{"formula": "Na2OsTaO6", "sg": "P21/c", "case": "transition: Néel", "xc": "r²SCAN linear response, mean field", "mean-field Néel temperature T_N from linear-response theory [K]": 1025}
{"formula": "CrMnAlC", "sg": "P63mc", "xc": "DFT-PBEsol", "total magnetic moment per atom [μB per atom]": 0.48}
{"formula": "BaNiMn2O6", "sg": "Cmcm", "xc": "DFT-PBE", "ρ_calc [g/cm³]": 4.89, "E_compound − E_competing phases [meV per atom]": 9, "cohesive energy (E_coh) [eV/atom]": 5.15}
{"formula": "K4Hg3O4", "sg": "P4/mmm", "xc": "hybrid DFT (HSE06)", "calculated smallest direct gap [eV]": 2.34}
{"formula": "CuSnVS4", "sg": "Imma", "xc": "DFT (r2SCAN)", "volume per atom [Å^3/atom]": 19.1}
{"formula": "Li2MnCr2F10", "sg": "P42nm", "xc": "r²SCAN+U", "maximum local magnetic moment [Bohr magnetons]": 4.21, "saturation magnetization [T]": 0.00, "magnetic energy difference ΔE = E_other − EFM (lowest-energy other order) [meV per magnetic atom]": -1}
{"formula": "normal spinel dimagnesium titanate", "sg": "Fd-3m", "xc": "hybrid DFT (HSE06)", "total magnetic moment per atom [μB per atom]": 0.00}
{"formula": "Mn4AsBr5", "sg": "I-4", "xc": "r²SCAN+U+rVV10", "ρ_calc [g/cm³]": 4.55, "E_compound − E_competing phases [meV per atom]": 69}
{"formula": "Ba2CoO4", "sg": "P-3m1", "xc": "r²SCAN+U", "volume per atom [Å^3/atom]": 18.2, "measured": "Ba2CoO4 (P21/c): volume 16.64 Å³/atom (293 K, diffraction)"}
{"formula": "Ba3NiO5", "sg": "I4/mcm", "xc": "r²SCAN+rVV10", "ρ_calc [g/cm³]": 6.07, "E_compound − E_competing phases [meV per atom]": 75, "cohesive energy (E_coh) [eV/atom]": 5.18, "DOS(EF) [per eV per atom]": 0.38}
{"formula": "MgAlF5", "sg": "Immm", "xc": "hybrid DFT (HSE06)", "volume per atom [Å^3/atom]": 11.4}
{"formula": "Sc2MnGe2", "sg": "P4/mbm", "xc": "DFT-PBE", "total magnetic moment per atom [μB per atom]": 0.00}